DFT results

Within PBE, FeGa<sub>2</sub> intermetallic (P4/mmm) is found to have a DOS within ~0.2 eV of E<sub>F</sub> of 0.738 states/eV per atom, an average Fermi velocity of 2.971 10⁵ m/s, a near-E<sub>F</sub> spin polarization of -39.23 % and a largest local magnetic moment (spin contribution) of 1.943 Bohr magnetons.

zincblende ZnS (+2% (111) biaxial strain, out-of-plane dimension fixed) was studied in PBE (remark: without LO-TO splitting), where its highest optical phonon frequency at Γ equals 247 1/cm. As measured, unstrained ZnS (F-43m) has a highest zone-centre phonon of 277.5 cm⁻¹ (16 K, Raman scattering).

Within LDA, CoNiCu<sub>2</sub> intermetallic (R-3m) is found to have a net magnetic moment μ of 0.39 Bohr magnetons per atom.

Within PBE, B1 SrS is found to have a mean high-frequency relative permittivity of 4.648, a long-wavelength refractive index n<sub>∞</sub> averaged over polarisation directions of 2.156 and a birefringence n<sub>∥</sub> − n<sub>⊥</sub> relative to the optic axis of 0.000. Experiment gives it an electronic permittivity of 4.36 (rock-salt) and a refractive index of 2.11 (at 590 nm).

ZrCrMnOs intermetallic (I-4m2) (same cell size and shape as ZrMoMnOs) was studied in LDA (remark: doubtful), where its DOS within ~0.4 eV of E<sub>F</sub> equals 1.296 states/eV per atom, its near-E<sub>F</sub> spin polarization equals 39.24 % and its largest local magnetic moment (spin contribution) equals 2.028 Bohr magnetons.

Within SevenNet-0 (machine-learned potential), Si<sub>3</sub>Ge<sub>2</sub>Sn (P3m1) (+2.4% equibiaxial strain in (10-10)) is found to have an energy relative to the unstrained structure of 8.391 meV/atom and an avg. in-plane stress (+ = tension) of 2.342 GPa.

CsCdI<sub>2</sub>Br (Pmmm) (+2.4% strain along the [010] axis, no transverse cell relaxation) was studied in PBEsol, where its mean nearest-neighbour (NN) spacing equals 3.107 Å, its shortest Cs nearest-neighbour distance equals 3.979 Å and its maximum first-shell Cs–neighbour separation r<sub>max</sub> equals 4.863 Å.

ordered W<sub>0.5</sub>Mo<sub>0.5</sub>O<sub>3</sub> (Imma) was studied in r2SCAN, where its maximum first-shell Mo–neighbour separation r<sub>max</sub> equals 1.897 Å.

Sc<sub>2</sub>AlGa<sub>3</sub>N<sub>6</sub> (scandium aluminum gallium nitride) (Cm) (1.5 GPa) was studied in PBE, where its length of lattice vector a equals 9.424 Å, its b lattice parameter equals 4.341 Å, its lattice constant c equals 6.294 Å, its density equals 5.381 g/cm³ and its mean nearest-neighbour (NN) spacing equals 2.008 Å.

Within PBEsol, Na<sub>2</sub>HOI (Pnma) is found to have a lowest Γ-point phonon frequency excluding acoustic modes (imaginary reported as negative) of 26.44 1/cm.

Within r2SCAN, ordered ZnSe<sub>0.25</sub>Te<sub>0.75</sub> (I-42m) is found to have a computed band-gap energy of 1.70 eV.

LuTaS<sub>2</sub> (lutetium tantalum sulfide) (R-3m) was studied in LDA, where its computed band-gap energy equals 0.00 eV.